Ni31Li2O32 (R-3m) | r2SCAN+U | formation energy: -1.25 eV per atom
calcium pyroarsenate (P2_1/m) | r2SCAN meta-GGA | formation energy: -2.25 eV per atom
Sr3SiO (P6_3/m), treated as non-magnetic | HSE06 hybrid DFT | formation energy: -1.31 eV per atom
Hg2Ag2Zr15Sb (R-3m) | r2SCAN+rVV10 | formation energy: -0.18 eV per atom
Sr4SiTeS (I2_12_12_1) | r2SCAN+rVV10 | formation energy: -1.40 eV per atom
PbTi4C3 (R-3m) | r2SCAN meta-GGA | formation energy: -0.83 eV per atom
nickel monoboride (P4_2/nmc) | r2SCAN meta-GGA | formation energy: -0.24 eV per atom; vs experiment: NiB (Cmcm): formation enthalpy = -46 kJ/mol (quoted from thermochemical reference data)
Ni2Al3Si (P-3m1) | r2SCAN meta-GGA | formation energy: -0.33 eV per atom
BiPb3Cd2 (I4_1/amd) | r2SCAN meta-GGA | formation energy: 0.07 eV per atom
Al4Be3N6 (P6_3/mmc) | HSE06 hybrid DFT | formation energy: -1.26 eV per atom
beta-barium pentafluoroaluminate | r2SCAN meta-GGA | formation energy: -4.07 eV per atom
W6AgLa6Ca2Ba6O36 (P-1) | r2SCAN+U+rVV10 | formation energy: -3.04 eV per atom
Al2HfSc2C4 (R-3m) | r2SCAN meta-GGA | formation energy: -0.70 eV per atom
Tl3Hf6C4 (P-6m2) | r2SCAN meta-GGA | formation energy: -0.77 eV per atom
Al5NiTi (P4/mmm) | r2SCAN meta-GGA | formation energy: -0.45 eV per atom
ReZrSi (P-62m) | r2SCAN meta-GGA | formation energy: -0.83 eV per atom
TaCu2CsS4 (Ama2) | r2SCAN+rVV10 | formation energy: -1.04 eV per atom
Ta17C9N10 (C2/m) | r2SCAN meta-GGA | formation energy: -0.95 eV per atom
PbRb4O4 (P-1) | r2SCAN meta-GGA | formation energy: -1.36 eV per atom
In2Hf2N (P-6m2) | r2SCAN meta-GGA | formation energy: -0.89 eV per atom
NiCa25S24 (Immm) | r2SCAN meta-GGA | formation energy: -2.34 eV per atom
Sn2NaAs3 (Cmc2_1) | r2SCAN+rVV10 | formation energy: -0.17 eV per atom
La2ThScNi4 (Pm) | r2SCAN meta-GGA | formation energy: -0.32 eV per atom
HgCdP4 (P21/c) | r2SCAN+rVV10 | formation energy: -0.07 eV per atom
Zr19N20 (I4/m) | r2SCAN meta-GGA | formation energy: -1.92 eV per atom
silver nickelate (Cm) | r2SCAN meta-GGA | formation energy: -0.73 eV per atom
Zn2CdF6 (Pnma) | r2SCAN meta-GGA | formation energy: -2.55 eV per atom
SnZr3C2 MAX phase | r2SCAN meta-GGA | formation energy: -0.95 eV per atom
Nb4In2N3 (R-3m) | r2SCAN meta-GGA | formation energy: -0.84 eV per atom
MgCa4Te5 (R-3m) | r2SCAN+rVV10 | formation energy: -1.72 eV per atom
sodium lanthanum titanate (R3) | r2SCAN meta-GGA | formation energy: -3.31 eV per atom
NaOH·H2O (P2_1/c) | r2SCAN+rVV10 | formation energy: -1.30 eV per atom; vs experiment: NaOH(H2O) (Pbca): formation enthalpy = -732.7 kJ/mol, or -1.266 eV/atom (298 K)